(110) IrRhIn$_{2}$ surface (Fm-3m), slab thickness = 4.5 Å | PET-MAD-S 1.6 (machine-learned potential) | surface energy γ 1.4 J/m2
Hf$_{2}$Sn$_{2}$S$_{5}$Se$_{3}$ (P3m1), substitutional Al on the Sn site (AlSn) (next to 3 S and 3 Se), 1 out of 6 | rVV10 | substitution energy E$_{sub}$ -0.8 eV
(101) BaIn$_{2}$Te$_{4}$ surface (P4/nbm), slab thickness = 13.6 Å | HSE06 | nearest-neighbor distance averaged over all atoms 2.866 Å | film thickness (nucleus to nucleus) 12.96 Å | min. internuclear distance 2.625 Å
ε-InSe (P-6m2), sheet, 1 layer | PBEsol+D3 | calculated direct band gap 1.624 eV; vs expt.: InSe (P-6m2): optical gap = 2.84 eV (film, 1 layer, 300 K, photoluminescence)
MgCu2SnTe4 (P-42m), Cd substituting for Cu, 12.5% Cd | LDA | density of states within about 0.4 eV of the Fermi energy 0.190 states/eV per atom
(110) Cs$_{2}$KNiF$_{6}$ surface (Fm-3m), slab thickness = 9.4 Å | PBEsol (remark: doubtful: the cell isn't fully relaxed) | maximum local spin moment 0.988 Bohr magnetons
Y5Pd4In (P4/mmm), (110) surface, 7.4 Å film | r2SCAN | work function φ 3.4 eV
L12 TiAl3 (Pm-3m), Sn substituting for Al, 1 in 24 | PBEsol | density of states within about 0.4 eV of the Fermi energy 0.580 states/eV per atom
Ga$_{2}$Al$_{3}$P$_{4}$Sb (Imm2), substitutional As on the P site (AsP) (site 3 of 4), 1 out of 12 | r²SCAN+D3(BJ) | substitution energy E$_{sub}$ 0.2 eV
CuFeSb (R-3m), substitutional Li on the Cu site (LiCu) (6-fold site), 1 out of 8 | r2SCAN (remark: doubtful: it includes the strain energy of another functional's geometry) | substitution energy E$_{sub}$ -0.5 eV
(001) BaCdO$_{2}$ surface (Pnma), slab thickness = 6.0 Å | HSE06 | calculated band gap 3.1 eV
(111) Cs$_{2}$ThCl$_{6}$ surface (Fm-3m), slab thickness = 6.2 Å | PBEsol | calculated direct band gap 4.986 eV